Calculated properties

Q: What does DFT-PBEsol give for GeSiN2O (Cm)?
A: The electron effective mass is 0.45 m₀.

Q: What does DFT (r2SCAN) give for Pb3Mn2O6 (R-3c)?
A: The net magnetic moment μ is 0.18 Bohr magnetons per atom.

Task: estimate the DFT-PBEsol result for CsAgO (I4/mmm).
Answer: mean atomic volume 26.1 Å^3/atom
As measured, CsAgO (I4/mmm) has a volume of 26.96 Å³/atom (diffraction).

Task: estimate the DFT-PBE result for FePtNi6 (Pmm2) ((001) in-plane biaxial strain of -1%).
Answer: unit-cell parameter a 4.098 angstrom, length of lattice vector b 5.066 angstrom, c lattice constant 4.454 angstrom, density ρ 10.83 g/cm^3, mean nearest-neighbour distance 2.497 angstrom and minimum distance from Pt to its nearest neighbors 2.533 angstrom